Task: estimate the PET-OMat-S (machine-learned potential) result for Pt$_{7}$Cu$_{5}$ (P4mm, tetragonal).
Answer: shear modulus (Hill average) 58.11 GPa, Young's modulus (Hill average) 158.4 GPa, elastic constant C11 303.0 GPa, elastic constant C12 126.2 GPa, elastic constant C13 170.9 GPa and elastic constant C33 210.0 GPa

Task: estimate the PBEsol+DMFT result for Se on the O site in cubic BaFeO$_{3}$ (Pm$\bar{3}$m, cubic) (Se doping level: 8.33%).
Answer: largest lasting moment of a d shell in the paramagnet 4.068 μB and largest instantaneous moment of a d shell 4.177 μB

Task: estimate the hybrid DFT (HSE06) result for Pt on the Cu site in PdCu$_{2}$In (P4/mmm, tetragonal) (1/16 substitution).
Answer: density of states within about 0.4 eV of the Fermi level 0.285 states/eV per atom

Task: estimate the DFT (PBEsol) result for Ti on the Nb site in Nb$_{2}$PdAl$_{3}$ (P6$_{3}$/mmc, hexagonal) (1/12 substitution).
Answer: density of states within about 0.4 eV of the Fermi level 0.503 states/eV per atom

Q: What does hybrid DFT (HSE06) give for Y on the Sr site (8-fold site) in SrHfO$_{3}$ (Cmcm, orthorhombic) (1/8 substitution)?
A: The substitution energy is 1.77 eV.

Task: estimate the DFT (PBEsol) result for Mg$_{11}$MnB$_{4}$N$_{12}$ (Cm, monoclinic) (dopants on nearby sites) (remark: doubtful: the reference from which the result counts may be unsound).
Answer: interaction energy of the pair (negative for attraction) -0.968 eV

Q: What does DFT (PBEsol) give for Li$_{3}$UO$_{4}$ (I4/mmm, tetragonal)?
A: The lattice constant a is 4.442 Å, the lattice constant c is 8.377 Å, the density is 6.486 g/cm³, the mean distance to the nearest neighbour is 2.071 Å and the shortest distance between two atoms is 2.002 Å.

Task: estimate the MS-B86bl result for Sc$_{5}$CNCl$_{7}$ (P1, triclinic) (dopants on nearby sites).
Answer: density of states within about 0.4 eV of the Fermi level 0.201 states/eV per atom

Task: estimate the hybrid DFT (HSE06) result for the (010) YB$_{2}$C surface (Pbam, orthorhombic) (10.2 Å thick).
Answer: work function 3.28 eV

Q: What does DFT-LDA give for the (100) MgZn$_{2}$O$_{3}$ surface (Pmn2$_{1}$, orthorhombic) (9.7 Å thick)?
A: The ionization potential is 5.90 eV.

Experimentally, La2O3 (P-3m1) has a = 3.938, c = 6.136 Å (hexagonal).
Q: What does DFT (r2SCAN) give for hexagonal La$_{2}$O$_{3}$?
A: The lattice constant a is 3.931 Å and the lattice constant c is 6.120 Å.

Q: What does DFT (r2SCAN) give for Ge on the N site in SiC$_{2}$N$_{4}$ (Pn$\bar{3}$m, cubic) (1/16 substitution)?
A: The theoretical widest gap near the Fermi level is 1.369 eV and the theoretical gap between filled and empty levels is 0.000 eV.

Q: What does r²SCAN+rVV10 give for a neutral Ga-site vacancy in Co$_{2}$GaGe (Fm$\bar{3}$m, cubic) (relative to the pure elements, supercell of 32 atoms) (remark: doubtful)?
A: The defect formation energy is 1.05 eV.

Q: What does hybrid DFT (HSE06) give for VPd (Pnma, orthorhombic) (remark: doubtful: it includes the strain energy of another functional's geometry)?
A: The energy of formation is -0.16 eV per atom.

Task: estimate the DFT-LDA result for Ag2SiSe3 (Cmc21).
Answer: mean electron mass 0.09 electron masses

Q: What does DFT-LDA give for a slab cut parallel to the (001) plane of LaCoGe$_{2}$ (approx. thickness 8 Å, Cu instead of the outermost Co)?
A: The work function is 4.07 eV.

Q: What does DFT (PBEsol) give for a neutral O-site vacancy in AgBi$_{3}$O$_{4}$Br$_{2}$ (Amm2, orthorhombic) (relative to the pure elements, supercell of 30 atoms)?
A: The defect formation energy is 2.92 eV.

Experiment gives MgTe (phase not stated) a band gap of 3.49 eV.
Q: What does vdW-DF-C09 give for MgTe (R3m)?
A: The theoretical widest gap near the Fermi level is 2.589 eV and the theoretical gap between filled and empty levels is 2.589 eV.

Q: What does HSEsol give for CoPtAl2 (P21)?
A: The theoretical band gap is 0.00 eV.

Task: estimate the DFT (PBEsol) result for Zn$_{2}$Cr$_{3}$AlSe$_{8}$ (R$\bar{3}$m, rhombohedral).
Answer: volume 20.4 Å³ per atom

Task: estimate the DFT (PBEsol) result for the (10$\bar{1}$0) Mg$_{6}$AuBi$_{2}$ surface (P$\bar{6}$2m, hexagonal) (6.6 Å thick).
Answer: surface energy 0.56 J/m²

Task: estimate the DFT (r2SCAN) result for Cr on the Zr site in B1 ZrN (Cr doping level: 3.7%).
Answer: density of states within about 0.4 eV of the Fermi level 0.322 states/eV per atom, spin polarisation near the Fermi level 4.90 %, net spin moment of the cell 2.495 μB and largest spin moment on one atom 2.534 μB

Q: What does hybrid DFT (HSE06) give for MgHg$_{2}$STe$_{2}$ (P1, triclinic)?
A: The theoretical band gap is 0.87 eV.

Measurements on Cu2GeS3 (Cc) find a band gap of 1.59 eV (exciton photoluminescence).
Q: What does DFT (PBEsol) give for Cu$_{2}$GeS$_{3}$ (Imm2, orthorhombic)?
A: The theoretical band gap is 0.00 eV.